Computed values

Au1 Br1 O2 Sr2 (space group R-3m)
functional: M08-HX
computed lowest direct band-gap energy E_dir: 6.208 eV

RbAsTe2 (space group R3m)
functional: HSE12s
computed lowest direct band-gap energy E_dir: 1.644 eV

Sc2InGaN4 (space group R3m)
functional: GW (G₀W₀@r2SCAN)
computed lowest direct band-gap energy E_dir: 2.533 eV

Ca2 F1 P1 (space group Pmmn), +3% biaxial strain in (001), no Poisson relaxation
functional: LDA (VWN)
computed lowest direct band-gap energy E_dir: 1.117 eV

Al1 Ga1 In2 P4 (space group P3m1), at 2 gigapascals
functional: HSE
computed lowest direct band-gap energy E_dir: 1.618 eV

Os1 Sn1 (space group P2_13)
functional: GGA-PBEsol
remark: doubtful: the gap is so narrow that the bands may be crossed or inverted
computed lowest direct band-gap energy E_dir: 0.192 eV

HgZnS2 (space group R3m)
functional: HSE
computed lowest direct band-gap energy E_dir: 1.423 eV

Cl6 Cs2 Hg1 Pb1 (space group Fm-3m)
functional: PBEsol+D3(BJ)
computed lowest direct band-gap energy E_dir: 2.351 eV

alpha-Bi2SeO5 (space group Aem2), uniaxial strain ε = +0.8% along [001]
functional: rVV10
computed lowest direct band-gap energy E_dir: 2.724 eV

KAuS (space group Cmcm)
functional: GGA-PBEsol
computed lowest direct band-gap energy E_dir: 2.162 eV

Cd1 Mg4 O5 (space group I-4m2), shear strain of +6.75% between the [001] and [100] directions
functional: DFT-LDA
computed lowest direct band-gap energy E_dir: 1.788 eV

Cd3 Mg1 Se7 Zn3 (space group R3m)
functional: GGA-PBEsol
computed lowest direct band-gap energy E_dir: 0.778 eV

NaBC (space group P63/mmc), +3% biaxial strain in the (0001) plane
functional: GGA-PBEsol
computed lowest direct band-gap energy E_dir: 1.236 eV

Ba3 O9 Y4 (space group R-3), using the Ba3In4O9 cell parameters
functional: HSE
computed lowest direct band-gap energy E_dir: 5.434 eV
expt.: unstrained Ba3 O9 Y4 (R3): band gap 5.59 eV (powder, diffuse reflectance)

Cl4 Si1 (space group I-42m), using the SiBr4 cell parameters
functional: GLLB-SC
computed lowest direct band-gap energy E_dir: 9.923 eV

Ag2TeI6 (space group P-31m)
functional: vdW-DF3-opt1
computed lowest direct band-gap energy E_dir: 0.865 eV

Cd2 Hg1 Mg1 S4 (space group Pmm2)
functional: MS-B86bl
computed lowest direct band-gap energy E_dir: 1.293 eV

As1 Co1 O4 (space group C2/m), at 4 gigapascals
functional: GW (G₀W₀@r2SCAN)
computed lowest direct band-gap energy E_dir: 3.203 eV

Al5 As2 P3 (space group R3m)
functional: r2SCAN50
computed lowest direct band-gap energy E_dir: 5.333 eV

F2 Sn1 (space group C2/m)
functional: evGW@r2SCAN
computed lowest direct band-gap energy E_dir: 4.409 eV

Al1 Ga2 In1 O6 (space group Cm)
functional: DD-RSH-CAM+SOC
computed lowest direct band-gap energy E_dir: 5.826 eV

Ba1 Ca2 S3 (space group Immm)
functional: GW (G₀W₀@PBEsol)
computed lowest direct band-gap energy E_dir: 3.335 eV

Cd1 Hf1 N2 (space group R-3m)
functional: DFT-LDA
computed lowest direct band-gap energy E_dir: 1.140 eV

Cd1 Se3 Te1 Zn3 (space group R3m)
functional: r2SCAN+SOC
computed lowest direct band-gap energy E_dir: 0.769 eV

Al1 B1 N2 (space group R3m), at 20 gigapascals
functional: HSE
computed lowest direct band-gap energy E_dir: 5.166 eV

HgZn3S2Se2 (space group Pmm2)
functional: LDA+U
computed lowest direct band-gap energy E_dir: 0.502 eV

Cd1 Ge1 N2 (space group I-4m2)
functional: HSE
computed lowest direct band-gap energy E_dir: 1.954 eV
C11: 72.99 GPa
C12: 15.97 GPa
C13: 60.50 GPa
C33: 183.0 GPa
C44: -29.49 GPa

In1 N4 Sc2 Y1 (space group Pmmm)
functional: sX-LDA
computed lowest direct band-gap energy E_dir: 1.544 eV

Br1 Cu2 I1 (space group P4_2cm)
functional: B1WC
computed lowest direct band-gap energy E_dir: 3.165 eV

Rb2AgRhH6 (space group P-3m1), -4.5% biaxial strain in the (0001) plane, other dimensions held
functional: HSE12s
computed lowest direct band-gap energy E_dir: 3.494 eV

InGaZnO4 (space group R3m)
functional: optB88-vdW
computed lowest direct band-gap energy E_dir: 1.273 eV
expt.: InGaZnO4 (R-3m): band gap 3.27 eV (powder, optical gap)

Cd1 K2 Si1 Te4 (space group I-42m), shear strain of +1.2% between the [110] and [001] directions
functional: HSE
computed lowest direct band-gap energy E_dir: 1.871 eV